Simulation summary

r²SCAN+D4 predicts that lacunar spinel GaNb₄S₈ has an a of 9.995 Å. In experiments on it, a = 9.987 Å (50 K, diffraction).

rVV10 predicts that rhombohedral SbI₃ has an a of 7.509 Å and a unit cell dimension c of 20.536 Å. As measured, it has a = 7.505, c = 20.966 Å (rhombohedral, 300 K, hexagonal setting, synchrotron powder XRD).

HSEsol predicts that TeI4 [I41/amd] has an E_form of -0.11 eV/atom. In experiments on TeI4 (phase not stated), the formation enthalpy is -45.18 kJ/mol (298.15 K, vapour pressure).

LAK gives Mn2SiO4 [Pnma] a V/N of 11.7 A^3/atom. In the lab, it shows a volume of 11.62 Å³/atom (diffraction).

G0W0 from PBE gives KNb3O8 [Cmcm] (on the r2SCAN structure) a calculated bandgap of 4.50 eV. Experiment gives KNb3O8 (Cmcm) an optical gap of 3.7 eV (at an unstated temperature, on a powder).

PBE+D3 predicts that ZnWO4 [P2/c] has a V/N of 11.1 A^3/atom. Experimentally, it has a volume of 11.03 Å³/atom (diffraction).

DFT-HSE06 predicts that alpha-TeO₂ [P4₁2₁2, No. 92] has an a of 4.868 Å and a unit cell dimension c of 7.683 Å. As measured, TeO2 (P41212) has a = 4.81, c = 7.613 Å (paratellurite, tetragonal).

QSGW predicts that BiTeI [P3m1, No. 156] (after r2SCAN+rVV10 structural relaxation) has a calculated bandgap of 2.02 eV. Measurements on BiTeI (P3m1) find an optical gap of 0.39 eV (295 K, absorption).

G0W0 from r²SCAN gives C [Fd-3m] (on the r2SCAN structure) a calculated E_g^dir of 7.65 eV. In the lab, it shows a smallest direct gap of 7.02 eV (diamond, single crystal, 295 K, reflectance).

DFT-r2SCAN predicts that gamma′-Ni3Al [Pm-3m] has a local spin moment on Ni of 0.36 μB. As measured, Ni3Al (Pm-3m) has an ordered moment of 0.075 μB (cubic Cu3Au type (L1_2), for Ni, magnetisation).

DFT-PBE gives rhombohedral Cs₄PbBr₆ a maximum Gamma-point phonon wavenumber with the LO-TO correction of 119 cm^-1.

vdW-DF-cx gives matlockite-type SrClF an orientation-averaged shear modulus G of 27.7 GPa, an isotropic Young's modulus of 70.9 GPa, an effective isotropic Poisson ratio of 0.280, a C11 of 92.1 GPa, a C12 of 28.6 GPa and a C13 of 40.9 GPa. In the lab, it shows a C11 of 93.8 GPa (ultrasonic and Brillouin scattering) and a C12 of 29.6 GPa (ultrasonic and Brillouin scattering).

PBEsol, at 300 K with vibrations, on the crystal relaxed again in that predicts that CuSe3Br [Pmna] has a V/N of 25.2 A^3/atom. Experiment gives it a volume of 24.80 Å³/atom (diffraction).

r²SCAN+U predicts that YMnO₃ [P6₃cm, No. 185] has a calculated bandgap of 1.30 eV. Experiment gives YMnO3 (P63cm) an optical gap of 1.35 eV (powder, absorption edge).

RPBE predicts that Ce₇Ni₃ [P6₃mc, No. 186] has a local spin moment on Ce of 0.47 μB.

vdW-DF-cx gives B2 ZrIr an E_form of -0.79 eV/atom.